First-principles data

| crystal | symmetry | case | method | remark | volume per atom [Å³ per atom] | lab value |
|---|---|---|---|---|---|---|
| LaIr2AsSi | I4mm | - | hybrid DFT (HSE06) | - | 17.7 | - |
| Ca3BeN2O | P4/mmm | - | LAK | - | 14.6 | - |
| Ca3MgZn2N2P2 | Pm | - | DFT (PBEsol) | - | 17.2 | - |
| NiCo6In | P4/mmm | - | DFT (LDA) | - | 11.0 | - |
| Rh3Ni3Cu2Al8 | P4/mmm | - | DFT (PBEsol) | - | 12.6 | - |
| C4H11NO2Te | Pmn21 | - | r2SCAN+D3(BJ) | - | 9.0 | - |
| Y6FeBi2 | P-62m | - | DFT (PBEsol) | - | 26.9 | - |
| CuV2Se4 | C2/m | - | MACE-MPA-0 (machine-learned potential) | - | 18.7 | - |
| ordered Mg0.5Cd0.5TlF3 | P4/mmm | at 12 gigapascals | hybrid DFT (HSE06) | - | 13.9 | - |
| ordered CdSnAs0.5Sb1.5 | C2 | (100) in-plane biaxial strain of -0.75% | DFT (PBEsol) | - | 32.4 | - |
| RbHgCO3F | P-6m2 | - | DFT (PBEsol) | - | 15.2 | - |
| CaAgAs | P-6m2 | - | PET-OMAD-S (machine-learned potential) | - | 22.3 | CaAgAs (P-62m): volume = 21.32 Å³/atom (diffraction) |
| SrMnNiGa2 | C2 | - | PET-OMat-S (machine-learned potential) | - | 19.6 | - |
| double perovskite Cs2AgAsCl6 | Fm-3m | - | MS-B86bl | - | 30.5 | - |
| Cs3MnO4 | I-42m | - | hybrid DFT (HSE06) | - | 24.2 | - |
| thortveitite-type Mn2P2O7 | - | - | PET-OMat-S (machine-learned potential) | - | 11.9 | volume = 11.45 Å³/atom (diffraction) |
| Fe7Ir | I4/mmm | - | DFT (PBEsol) | - | 11.5 | - |
| Y2Pt3Pd3 | Pmmm | (001) in-plane biaxial strain of +1% | SevenNet-0 (machine-learned potential) | - | 17.8 | - |
| Sr2AuAsO6 | C2/m | - | MACE-MPA-0 (machine-learned potential) | - | 13.8 | - |
| Ti3MoRu3Co | P4mm | (100) in-plane biaxial strain of +1% | DFT (PBEsol) | - | 14.0 | - |
| Pb2MgMoO6 | C2/m | - | DFT (PBEsol) | - | 12.5 | - |
| YB6 | Pm-3m | - | PET-OMat-S (machine-learned potential) | - | 9.8 | - |
| RuNiPtAl | F-43m | - | DFT (r2SCAN) | - | 13.5 | - |
| PuSb | Fm-3m | (001) in-plane biaxial strain of +2.25% | mBEEF | - | 31.3 | unstrained PuSb (Fm-3m): volume = 30.39 Å³/atom (diffraction) |
| Mg3MnO4 | Pmmm | - | hybrid DFT (HSE06) | - | 9.7 | - |
| Ta2MoS2Se4 | P3m1 | - | DFT (LDA) | - | 20.1 | - |
| Ta3NbN5 | Cm | - | DFT (r2SCAN) | - | 11.2 | - |
| Mn5Ni | P-62m | - | MEAM (force field) | - | 12.2 | - |
| Cr2Cu3Ge | P63/mmc | - | OFR2 | not the ground state | 13.3 | - |
| GeSnS2Te2 | P-3m1 | - | rev-vdW-DF2 | - | 24.5 | - |
| C2H3As | Cmc2_1 | - | rVV10 | - | 13.6 | - |
| Ti3Se4 | C2/m | at 2 GPa | DFT (PBEsol) | - | 18.3 | - |